Simulation summary

ScVC2 [R-3m], -2.4% biaxial strain in the (10-10) plane
functional: GGA-PBE
volume: 10.1 Å³ per atom

In2O3 [R3m]
functional: GGA-PBE
volume: 14.0 Å³ per atom
experiment: In2O3 (R-3c): volume = 12.61 Å³/atom (diffraction)

TiWAl6 [P4/mmm]
functional: PET-MAD-S 1.6 (machine-learned potential)
volume: 15.1 Å³ per atom

SnZn2SeTe2 [P-3m1, No. 164]
functional: PET-OMat-S (machine-learned potential)
volume: 25.0 Å³ per atom

Mn4O3F9 [C2]
functional: PBE+U
volume: 12.3 Å³ per atom

ordered Ta0.5Nb0.5N [Pmm2, No. 25]
functional: GGA-PBE
volume: 11.0 Å³ per atom

ZrTa7C8 [I4/mmm], +2.4% biaxial strain in the (001) plane
functional: GGA-PBEsol
volume: 11.6 Å³ per atom

CuPt-ordered GaAlAs2 [R3m], -0.75% uniaxial strain along [0001]
functional: PET-OMat-S+D3(BJ) (machine-learned potential)
volume: 22.8 Å³ per atom

2H-GaSb
functional: GGA-PBE
volume: 30.0 Å³ per atom

Ga4TeSeS2 [P3m1, No. 156]
functional: rVV10
volume: 25.4 Å³ per atom

KCuTiN2 [P-4m2, No. 115]
functional: LDA
volume: 14.9 Å³ per atom

FeCr2Te4 [Fd-3m]
functional: MACE-MPA-0 (machine-learned potential)
volume: 26.0 Å³ per atom

Na3As [P6_3/mmc, No. 194]
functional: GGA-PBEsol
volume: 24.6 Å³ per atom
experiment: volume = 25.17 Å³/atom (diffraction)

GaAl2PAs2 [I-4m2, No. 119]
functional: PBE+D3
volume: 22.4 Å³ per atom

GaAl5P6 [P3m1, No. 156]
functional: GGA-PBEsol
volume: 20.4 Å³ per atom

CsCl-type AgZn, +2.25% uniaxial strain along [110]
functional: GGA-PBE
remark: doubtful: the k-mesh, or the interpolation on it, may be too coarse
volume: 16.2 Å³ per atom
experiment: unstrained AgZn (Pm-3m): volume = 15.72 Å³/atom (diffraction)

wurtzite BeSe [P63mc], +3% biaxial strain in the (0001) plane
functional: MACE-MPA-0 (machine-learned potential)
volume: 18.7 Å³ per atom

BaCd2P2 [P-3m1, No. 164], +0.8% biaxial strain in the (0001) plane
functional: PET-OMat-S (machine-learned potential)
volume: 26.5 Å³ per atom

GeTi2O6 [C222, No. 21]
functional: rigid-ion Morse (force field)
volume: 18.5 Å³ per atom

rhombohedral BaTiO3 [R3m, No. 160], +2% biaxial strain in the (0001) plane
functional: PET-OMat-S (machine-learned potential)
volume: 14.1 Å³ per atom
experiment: unstrained BaTiO3 (R3m): volume = 12.85 Å³/atom (diffraction)

Ni2SiO4 [Fd-3m, No. 227], no spin
functional: GGA-PBE
volume: 9.5 Å³ per atom
experiment: Ni2SiO4 (Fd-3m): volume = 9.30 Å³/atom (296 K, diffraction)

Ge3TiO8 [C2/m, No. 12]
functional: rigid-ion Morse (force field)
volume: 9.7 Å³ per atom

HfZr2TiO8 [I-4]
functional: MACE-MPA-0 (machine-learned potential)
volume: 11.4 Å³ per atom

Na2Cd3Te4 [P-43m, No. 215], at 1.5 GPa
functional: rSCAN
volume: 33.0 Å³ per atom